Computed values

formula; symmetry; theory; theoretical band gap Eg [eV]; observed
orthorhombic Ga2SbSeBr; Pmn21; hybrid DFT (HSE06); 1.2; -
LiNbO3-type magnesium metastannate; -; hybrid DFT (HSE06); 4.2; MgSnO3 (phase not stated): optical gap 3.38 eV (film, direct allowed, spray-deposited from 1:1 Mg:Sn solution, annealed at 500 C, Tauc plot)
Cs2MnAuAs; P4/nmm; hybrid DFT (HSE06); 0.0; -
hexagonal Rb2Se2; P-62m; r2SCAN+rVV10; 1.2; -
tetragonal Pd2TeI2; I41/amd; hybrid DFT (HSE06); 1.1; -
tetragonal KIBr4; I4/mcm; DD-r2SCANH with spin-orbit coupling; 2.9; -
rhombohedral silver niobate; R-3c; DFT (r2SCAN); 1.6; AgNbO3 (perovskite): band gap 2.7 eV (approximate value)
orthorhombic Sn2PbCl6; Pnma; hybrid DFT (HSE06); 3.9; -
trigonal RhNaSeS; P3m1; hybrid DFT (HSE06); 1.9; -
rhombohedral SrAsH; R3m; hybrid DFT (HSE06); 1.3; -
monoclinic SnN2H4F2; C2/m; hybrid DFT (HSE06); 4.7; -
tetragonal strontium peroxide; I4/mmm; r2SCAN+rVV10; 3.4; -
orthorhombic boron thiophosphate; I222; hybrid DFT (HSE06); 3.3; BPS4 (alloy, Ibam): band gap 3.3 eV (UV-vis-NIR spectroscopy)
monoclinic aluminum tantalate; C2/m; hybrid DFT (HSE06); 5.8; -
hexagonal KGe3TaO9; P-6c2; hybrid DFT (HSE06); 5.6; -
triclinic CaAs3; P-1; DFT (r2SCAN); 0.0; band gap 0.17 eV (triclinic CaP3-family structure, single crystal, magneto-infrared reflectivity)
monoclinic RbGeCl2F; Cm; hybrid DFT (HSE06); 3.9; -
orthorhombic NbRb3S4; Pnma; hybrid DFT (HSE06); 3.4; -
tetragonal Ru2KAs2; I4/mmm; r2SCAN+rVV10; 0.0; -
Li2NiOsH6; Fm-3m; DFT (r2SCAN); 0.7; -
rhombohedral ordered Cd0.75Zn0.25GeO3; R-3; DFT (r2SCAN); 2.5; -
monoclinic P2Te4O13; P21/c; r2SCAN+D4; 3.7; -
Rb3BAs2; C2/c; r2SCAN+rVV10; 1.8; -
RbGeCl3; R3m; G0W0 with spin-orbit coupling; 3.7; RbGeCl3 (P21/m): optical gap 3.9 eV (powder, UV-visible absorption edge)